Li1 S8 Sb5 in P-1 by r2SCAN+rVV10 (remark: without LO-TO splitting) => highest zone-center phonon 391 cm⁻¹
Li2TiS3 in C2/c by r²SCAN (remark: without LO-TO splitting) => highest zone-center phonon 392 cm⁻¹
NiAs-type BaO in P63/mmc by r²SCAN (remark: without LO-TO splitting) => highest zone-center phonon 432 cm⁻¹; vs experiment: BaO (Fm-3m): highest zone-centre phonon 146 cm⁻¹ (infrared TO mode)
Cl6 Ge1 La1 Tl1 in P3 by r2SCAN+rVV10 (remark: without LO-TO splitting) => highest zone-center phonon 284 cm⁻¹
Sc2Mo3O12 in Pbcn by r²SCAN (remark: without LO-TO splitting) => highest zone-center phonon 1007 cm⁻¹
Ba1 H1 O3 P1 in R3m by r2SCAN+rVV10 (remark: without LO-TO splitting) => highest zone-center phonon 2651 cm⁻¹
ZnInGaO4 (indium gallium zinc oxide) in R3m by r2SCAN+rVV10 (remark: without LO-TO splitting) => highest zone-center phonon 655 cm⁻¹
RbIO3 (rubidium iodate) in R3m by r²SCAN (remark: without LO-TO splitting) => highest zone-center phonon 754 cm⁻¹
TlNbI6 in R-3 by r2SCAN+rVV10 (remark: without LO-TO splitting) => highest zone-center phonon 156 cm⁻¹
Cs1 Li1 Pb2 Te3 in R3m by r2SCAN+rVV10 (remark: without LO-TO splitting) => highest zone-center phonon 330 cm⁻¹
LiClO4 (lithium perchlorate) in Pna21 by r²SCAN (remark: without LO-TO splitting) => highest zone-center phonon 1200 cm⁻¹
ZnGaTeCl3 in C2/m by r2SCAN+rVV10 (remark: without LO-TO splitting) => highest zone-center phonon 394 cm⁻¹
RbGeBr3 (rubidium germanium bromide) in R3c by r2SCAN+rVV10 (remark: without LO-TO splitting) => highest zone-center phonon 203 cm⁻¹
monoclinic zinc molybdate by r²SCAN (remark: without LO-TO splitting) => highest zone-center phonon 879 cm⁻¹; vs experiment: highest zone-centre phonon 878 cm⁻¹ (powder, FT-Raman)
NaBa4Bi3O12 in Im-3m by r²SCAN (remark: without LO-TO splitting) => highest zone-center phonon 681 cm⁻¹
Ca1 O6 Ta1 V1 in Cm by r2SCAN+rVV10 (remark: without LO-TO splitting) => highest zone-center phonon 907 cm⁻¹
Al1 F6 Li1 Na2 in Ibca by r2SCAN+rVV10 (remark: without LO-TO splitting) => highest zone-center phonon 644 cm⁻¹
Li1 Sb1 Se2 in R-3m by r²SCAN (remark: without LO-TO splitting) => highest zone-center phonon 242 cm⁻¹
Sr3O2(O2) in Cm by r²SCAN (remark: without LO-TO splitting) => highest zone-center phonon 981 cm⁻¹
Ag2 Ge1 S3 in Cmc21 by r2SCAN+rVV10 (remark: without LO-TO splitting) => highest zone-center phonon 421 cm⁻¹
B2 Na3 O6 Sc1 in P-1 by r²SCAN (remark: without LO-TO splitting) => highest zone-center phonon 1247 cm⁻¹
F2 Hg1 Tl1 in C2/m by r2SCAN+rVV10 (remark: without LO-TO splitting) => highest zone-center phonon 349 cm⁻¹
B6 C1 Li1 in Amm2 by r²SCAN (remark: without LO-TO splitting) => highest zone-center phonon 1580 cm⁻¹
KBiF6 (potassium hexafluorobismuthate) in P42/mcm by r²SCAN (remark: without LO-TO splitting) => highest zone-center phonon 587 cm⁻¹
layered lithium niobite by r²SCAN (remark: without LO-TO splitting) => highest zone-center phonon 715 cm⁻¹
Bi1 F1 O3 Te1 in P21 by r2SCAN+rVV10 (remark: without LO-TO splitting) => highest zone-center phonon 759 cm⁻¹
ThSe2 (thorium diselenide) in P-62m by r²SCAN (remark: without LO-TO splitting) => highest zone-center phonon 215 cm⁻¹
AlPO4 (aluminum phosphate) in C2221 by r2SCAN+rVV10 (remark: without LO-TO splitting) => highest zone-center phonon 1210 cm⁻¹
Cs3 Ga1 O6 W1 in P2 by r²SCAN (remark: without LO-TO splitting) => highest zone-center phonon 940 cm⁻¹
RbN3 in C2/m by r2SCAN+rVV10 (remark: without LO-TO splitting) => highest zone-center phonon 2116 cm⁻¹; vs experiment: RbN3 (I4/mcm): highest zone-centre phonon 2008 cm⁻¹ (infrared)
Mg3 N1 Sb1 in Pm-3m by r²SCAN (remark: without LO-TO splitting) => highest zone-center phonon 458 cm⁻¹
Rb1 Sb1 Se2 in C2/c by r2SCAN+rVV10 (remark: without LO-TO splitting) => highest zone-center phonon 223 cm⁻¹